{"formula": "In6GaP4As3", "sg": "R3m", "xc": "r²SCAN", "calculated minimum direct energy gap [eV]": 0.443}
{"formula": "ZnIn2SnN4", "sg": "I-4, no. 82", "case": "lattice fixed to that of ZnGa2SnN4", "xc": "PBEsol", "remark": "doubtful: the gap is so narrow that the bands may be crossed or inverted", "calculated minimum direct energy gap [eV]": 0.102}
{"formula": "SnBi2Te4", "sg": "R-3m, no. 166", "xc": "DD-r²SCANH", "calculated minimum direct energy gap [eV]": 0.847}
{"formula": "Cs2HgGeSe4", "sg": "I-42m, no. 121", "case": "-3.6% uniaxial deformation along [110]", "xc": "HLE17", "calculated minimum direct energy gap [eV]": 2.181}
{"formula": "alpha-cristobalite GeO2", "sg": "P41212", "case": "+1% biaxial strain in the (110) plane", "observed": "unstrained GeO2 (rutile, P42/mnm): band gap 4.6 eV (single crystal, spectroscopic ellipsometry)", "xc": "HSE06", "calculated minimum direct energy gap [eV]": 5.467}
{"formula": "GaAl2P3", "sg": "P3m1", "case": "at 2 GPa", "xc": "HSE06", "calculated minimum direct energy gap [eV]": 3.163}
{"formula": "Mg2HgZn2Te5", "sg": "R3m, no. 160", "case": "strained +2.25% in shear between [0001] and [11-20]", "xc": "optB88-vdW", "calculated minimum direct energy gap [eV]": 0.514}
{"formula": "CdHgS2", "sg": "R3m, no. 160", "case": "under 3 GPa pressure", "xc": "HISS", "calculated minimum direct energy gap [eV]": 1.538}
{"formula": "CdAl2S4 (cadmium thioaluminate)", "sg": "P-42m, no. 111", "case": "lattice fixed to that of MgAl2S4", "observed": "unstrained CdAl2S4 (tetragonal, I-4): band gap 4.2 eV (approximate)", "xc": "MS2", "calculated minimum direct energy gap [eV]": 3.273}
{"formula": "Zn5S2Se2Te", "sg": "Imm2, no. 44", "xc": "HSE06", "calculated minimum direct energy gap [eV]": 2.132}
{"formula": "MgTl2Se4", "sg": "P-42m, no. 111", "xc": "HISS", "calculated minimum direct energy gap [eV]": 1.307}
{"formula": "Ba2LaNbO6", "sg": "C2/m", "case": "-1% uniaxial strain along [010]", "xc": "r²SCAN", "calculated minimum direct energy gap [eV]": 3.720}
{"formula": "Ba2STe", "sg": "R-3m", "xc": "MS2", "calculated minimum direct energy gap [eV]": 2.180}
{"formula": "4H-tin disulfide", "observed": "SnS2 (P-3m1): smallest direct gap 2.88 eV (optical measurement)", "xc": "B3LYP", "calculated minimum direct energy gap [eV]": 3.001}
{"formula": "Mg2Cd3S4Se", "sg": "R3m, no. 160", "case": "-0.75% (10-10) biaxial strain", "xc": "HSE06", "calculated minimum direct energy gap [eV]": 2.118, "total energy per atom referenced to zero strain [meV atom⁻¹]": 0.736, "mean in-plane stress σ∥ (positive = tensile) [GPa]": -0.627}
{"formula": "scheelite SrWO4", "sg": "I41/a", "xc": "LDA", "calculated minimum direct energy gap [eV]": 4.353}